Simulation summary

formula, space group, case, functional, result, observed
Mg2TiSe4, Fd-3m, P = 1.5 GPa, r²SCAN, lattice constant a 10.88 Å; density 4.254 g/cm³; mean distance to the nearest neighbour 2.481 Å; mean distance from the Ti site to its 4 nearest neighbours 2.394 Å, -
epsilon-InSe, P-6m2, +1.6% uniaxial strain along [0001], HSE06+D3, lattice constant a 4.025 Å; lattice constant c 17.39 Å; density 5.277 g/cm³; mean distance to the nearest neighbour 2.640 Å; shortest distance from Se to its first shell of neighbours 2.640 Å; longest distance from Se to its first shell of neighbours 2.640 Å, "unstrained InSe (P-6m2): a = 4.005, c = 16.64 Å (X-ray diffraction); unstrained InSe (phase not stated): density = 5.55 g/cm³"
SrAu2ZnGa, I-4m2, -, r²SCAN, lattice constant a 4.369 Å; lattice constant c 11.29 Å; density 9.508 g/cm³; mean distance to the nearest neighbour 2.763 Å, -
Fr3HBr2, P-3m1, -, r²SCAN, lattice constant a 5.049 Å; lattice constant c 12.57 Å; density 4.965 g/cm³; mean distance to the nearest neighbour 3.545 Å; mean distance from Br to its 6 nearest neighbours 3.698 Å, -
wurtzite SiGe, P63mc, at 3 GPa, r²SCAN, lattice constant a 3.860 Å; lattice constant c 6.382 Å; density 4.061 g/cm³; mean distance to the nearest neighbour 2.370 Å; shortest distance from Si to its first shell of neighbours 2.370 Å; longest distance from Si to its first shell of neighbours 2.386 Å, -
YRuCu, Imma, -2% equibiaxial strain in (001), r²SCAN, lattice constant a 4.980 Å; lattice constant b 5.048 Å; lattice constant c 7.970 Å; density 8.404 g/cm³; mean distance to the nearest neighbour 2.661 Å; shortest distance from Ru to its first shell of neighbours 2.524 Å, -
In3PAsSb, P3m1, -, r²SCAN, lattice constant a 4.375 Å; lattice constant c 21.50 Å; density 5.330 g/cm³; mean distance to the nearest neighbour 2.645 Å, -
Zn4SSe3, I-42m, +2% uniaxial strain along [001], r²SCAN, lattice constant a 5.556 Å; lattice constant c 11.41 Å; density 5.002 g/cm³; mean distance to the nearest neighbour 2.391 Å; shortest distance from Se to its first shell of neighbours 2.450 Å; longest distance from Se to its first shell of neighbours 2.460 Å, -
In5Ga2P5As2, R3m, -1.5% equibiaxial strain in (0001), HSE, lattice constant a 4.065 Å; lattice constant c 71.53 Å; density 4.955 g/cm³; mean distance to the nearest neighbour 2.472 Å; shortest distance from As to its first shell of neighbours 2.482 Å; longest distance from As to its first shell of neighbours 2.639 Å, -
ScZrAl, I4mm, -, GGA-PBEsol, lattice constant a 3.146 Å; lattice constant c 12.32 Å; density 4.443 g/cm³; mean distance to the nearest neighbour 2.959 Å, -
Ta3Mn3Ir3Al2Tl, Imm2, -1.5% equibiaxial strain in (001), r²SCAN, lattice constant a 4.286 Å; lattice constant b 12.86 Å; lattice constant c 6.277 Å; density 14.81 g/cm³; mean distance to the nearest neighbour 2.596 Å; shortest distance from Al to its first shell of neighbours 2.598 Å, -
NaLi2AcP2, P-3m1, -, r²SCAN, lattice constant a 4.407 Å; lattice constant c 7.252 Å; density 4.437 g/cm³; mean distance to the nearest neighbour 2.745 Å; shortest distance from P to its first shell of neighbours 2.637 Å; longest distance from P to its first shell of neighbours 3.169 Å, -
Sn2GeSi9, P3m1, +1.2% strain applied along the [0001] axis, r²SCAN, lattice constant a 3.960 Å; lattice constant c 20.05 Å; density 3.432 g/cm³; mean distance to the nearest neighbour 2.420 Å; shortest distance from Sn to its first shell of neighbours 2.516 Å; longest distance from Sn to its first shell of neighbours 2.625 Å, -
AlB3N4, P-43m, -, r²SCAN, lattice constant a 3.823 Å; density 3.430 g/cm³; mean distance to the nearest neighbour 1.639 Å; shortest distance from Al to its first shell of neighbours 1.774 Å; longest distance from Al to its first shell of neighbours 1.774 Å, -
Y3PtZn2, P4/mmm, -, r²SCAN, lattice constant a 3.550 Å; lattice constant c 10.50 Å; density 7.435 g/cm³; mean distance to the nearest neighbour 3.034 Å, -
SrRu2GeAs, I4mm, -, r²SCAN, lattice constant a 4.255 Å; lattice constant c 10.61 Å; density 7.558 g/cm³; mean distance to the nearest neighbour 2.608 Å; mean distance from Ge to its 4 nearest neighbours 2.429 Å, -
Na2HgSiS4, I-42m, -, HSE, lattice constant a 5.537 Å; lattice constant c 12.74 Å; density 3.426 g/cm³; mean distance to the nearest neighbour 2.337 Å; shortest distance from Na to its first shell of neighbours 2.722 Å; longest distance from Na to its first shell of neighbours 2.722 Å, -
Cs2KRbPt2C4, Cm, -3% equibiaxial strain in (010), HSE, lattice constant a 13.75 Å; lattice constant b 5.667 Å; lattice constant c 9.301 Å; density 5.155 g/cm³; mean distance to the nearest neighbour 2.147 Å; shortest distance from Rb to its first shell of neighbours 3.250 Å, -
HfMoS3Te, P3m1, P = 3 GPa, r2SCAN+D3(BJ), lattice constant a 3.322 Å; lattice constant c 12.56 Å; density 6.892 g/cm³; mean distance to the nearest neighbour 2.519 Å; shortest distance from S to its first shell of neighbours 2.434 Å; longest distance from S to its first shell of neighbours 2.455 Å, -
Cu2Ga2STe3, C2, -, HSE, lattice constant a 12.95 Å; lattice constant b 5.909 Å; lattice constant c 5.877 Å; density 5.606 g/cm³; mean distance to the nearest neighbour 2.434 Å; β of the conventional cell 116.1 °, -
Si4GeSn3, Cmm2, -, r²SCAN, lattice constant a 8.243 Å; lattice constant b 8.350 Å; lattice constant c 5.934 Å; density 4.400 g/cm³; mean distance to the nearest neighbour 2.490 Å; shortest distance from Si to its first shell of neighbours 2.427 Å, -
beta-Ge3N4, P63/m, -, r²SCAN, lattice constant a 8.044 Å; lattice constant c 3.080 Å; density 5.271 g/cm³; mean distance to the nearest neighbour 1.834 Å; shortest distance from Ge to its first shell of neighbours 1.832 Å; longest distance from Ge to its first shell of neighbours 1.844 Å, "a = 8.028, c = 3.077 Å (β); Ge3N4 (rhombohedral, R-3): density = 5.25 g/cm³ (pycnometry)"
InGa2AlSb4, I-4, -, r²SCAN, lattice constant a 6.253 Å; lattice constant c 12.47 Å; density 5.233 g/cm³; mean distance to the nearest neighbour 2.680 Å; shortest distance from In to its first shell of neighbours 2.815 Å; longest distance from In to its first shell of neighbours 2.815 Å, -
Zn2PN3, Cmc21, +2% strain applied along the [100] axis, r²SCAN, lattice constant a 9.515 Å; lattice constant b 5.412 Å; lattice constant c 4.913 Å; density 5.349 g/cm³; mean distance to the nearest neighbour 1.761 Å; shortest distance from P to its first shell of neighbours 1.618 Å, "Zn2PN3 (Cmc21): a = 9.418, b = 5.44, c = 4.948 Å (powder X-ray diffraction, on the paper's own axes)"
low cristobalite (SiO2), -, -, HSE, lattice constant a 5.066 Å; lattice constant c 7.083 Å; density 2.195 g/cm³; mean distance to the nearest neighbour 1.609 Å; shortest distance from O to its first shell of neighbours 1.609 Å; longest distance from O to its first shell of neighbours 1.609 Å, "a = 4.97, c = 6.92 Å (α cristobalite), density = 2.26 g/cm³ (cristobalite, X-ray density, phase in fly ash sintered at 1200 C, X-ray diffraction)"
TiAu2In, Fm-3m, -, GGA-PBEsol, lattice constant a 6.560 Å; density 13.09 g/cm³; mean distance to the nearest neighbour 2.841 Å, a = 6.527 Å (diffraction)
Zr2Nb, Cmcm, -, GGA-PBEsol, lattice constant a 4.780 Å; lattice constant b 10.46 Å; lattice constant c 4.903 Å; density 7.462 g/cm³; mean distance to the nearest neighbour 2.823 Å, -
Nb3Au, Pm-3n, -, r²SCAN, lattice constant a 5.214 Å; density 11.14 g/cm³; mean distance to the nearest neighbour 2.684 Å; mean distance from Au to its 12 nearest neighbours 2.915 Å, a = 5.21 Å (A15)
SnS, I4/m, -, GGA-PBEsol, lattice constant a 11.09 Å; lattice constant c 3.727 Å; density 4.373 g/cm³; mean distance to the nearest neighbour 2.572 Å; mean distance from S to its 4 nearest neighbours 2.709 Å, "SnS (herzenbergite, GeS type, Pnma): density = 5.197 g/cm³ (298 K, X-ray diffraction)"
Ca6ZrSe8, Fm-3m, +1.2% equibiaxial strain in (111), r²SCAN, lattice constant a 11.84 Å; density 3.857 g/cm³; mean distance to the nearest neighbour 2.855 Å; shortest distance from Zr to its first shell of neighbours 2.739 Å; longest distance from Zr to its first shell of neighbours 2.739 Å; strain normal to the (111) plane -0.849 %, -
Sc3GaO, P63/mmc, -, r²SCAN, lattice constant a 6.126 Å; lattice constant c 5.100 Å; density 4.420 g/cm³; mean distance to the nearest neighbour 2.371 Å, -
CsK2InCl6, R3, +1% biaxial strain in the (0001) plane, r²SCAN, lattice constant a 7.795 Å; lattice constant c 19.87 Å; density 2.567 g/cm³; mean distance to the nearest neighbour 2.741 Å; shortest distance from K to its first shell of neighbours 3.076 Å; longest distance from K to its first shell of neighbours 3.311 Å, -